Simulation summary

crystal & symmetry & system & theory & remark & result & experiment \\
\hline
MnRuAs4 & P2/m & - & DFT-PBEsol & - & net spin moment 0.17 μ_B/atom & - \\
Zn6SeSTe4 & I222 & -2.4% biaxial strain in the (010) plane, other dimensions held & PET-OMat-S+D3(BJ) (machine-learned potential) & - & total energy per atom referenced to zero strain 12.63 meV/atom; average in-plane stress (tensile positive) -3.895 GPa & - \\
HgZnSeTe & Cc & - & Stillinger-Weber (force field) & without LO-TO splitting & highest optical phonon frequency at Γ 307 cm-1 & - \\
TlHfS2Cl & P21/m & -1.5% uniaxial strain along [010] & DFT (LDA) & - & calculated direct band gap 1.270 eV & - \\
Y3Sc2InN6 & P3m1 & - & AM05 & - & calculated direct band gap 0.929 eV & - \\
elpasolite Cs2KCuF6 & - & -1.6% isotropic strain within the (111) plane & WC & - & maximum site-projected spin moment 1.044 μB; total energy per atom referenced to zero strain 1.785 meV/atom; average in-plane stress (tensile positive) -1.052 GPa & - \\
Ba2RuZnO6 & Fm-3m & +2% [111] uniaxial strain, lateral dimensions fixed & v2-sregTM & not the ground state & near-Fermi-level density of states (DOS, window half-width ≈ 0.2 eV) 0.506 states/eV per atom; spin polarization near E_F 99.79 %; maximum site-projected spin moment 1.291 μB & - \\
Cs2KLuCl6 & Fm-3m & - & DFT-HSE06 & - & calculated band gap 6.58 eV & - \\
V2Sn & I4/mmm & - & DFT-r2SCAN & - & basal-plane ρ_e-ph at 300 K 24.35 μΩ cm; phonon resistivity ρ_ph parallel to c at T = 300 K 29.62 μΩ cm; total EPC strength λ 0.368; electron MFP at 300 K 5.716 nm & - \\
Sc3NiZn2 & P4/mmm & - & PET-OMat-S (machine-learned potential) & - & B_0 80 GPa & - \\
CdZn4S5 & R3m & - & DFT (LDA) & - & calculated band gap 1.37 eV & CdZn4S5 (alloy, F-43m): band gap 3.25 eV (film, 190 nm, optical absorption) \\
Ba2Zn3 & R-3m & - & DFT-HSE06 & - & frequency of the lowest Γ-point optical mode (negative values denote imaginary frequencies) 47.68 cm-1 & - \\
GaAl3N2P2 & P3m1 & +4.5% biaxial strain in the (0001) plane & DFT-PBEsol & - & volume per atom 16.1 Å³/atom & - \\
Ba2SrS3 & P-3m1 & - & TM & - & calculated band gap 2.20 eV & - \\
MgYAu2Hg2 & P-3m1 & - & AM05 & - & near-Fermi-level density of states (DOS, window half-width ≈ 0.2 eV) 0.465 states/eV per atom & - \\
CaCdOS & P63mc & - & MACE-MPA-0+D3(BJ) (machine-learned potential) & - & B_0 72 GPa & - \\
CaLa2TiO6 & R3 & - & PBE0 & - & calculated band gap 6.00 eV & - \\
YAlPAs & Cc & - & PET-OMat-S (machine-learned potential) & without LO-TO splitting & highest optical phonon frequency at Γ 391 cm-1 & - \\
In3GaSeS3 & Pm & -3% isotropic strain within the (001) plane & DFT-HSE06 & - & calculated band gap 2.36 eV & - \\
Zr3VP4 & P3m1 & - & HISS & - & volume per atom 17.0 Å³/atom & - \\
YAgSi & P63mc & - & DFT-r2SCAN & doubtful & basal-plane ρ_e-ph at 300 K 37.72 μΩ cm; phonon resistivity ρ_ph parallel to c at T = 300 K 132.2 μΩ cm; total EPC strength λ 0.119; electron MFP at 300 K 24.41 nm & - \\
CaSr3S4 & P4/mmm & - & DFT-PBEsol & - & enthalpy of formation -2.20 eV/atom & - \\
CsTlTiF6 & P312 & - & DFT-r2SCAN & - & calculated band gap 4.25 eV & - \\
In2Ga2AsSb3 & Pmm2 & - & PET-OMAD-S (machine-learned potential) & without LO-TO splitting & highest optical phonon frequency at Γ 218 cm-1 & - \\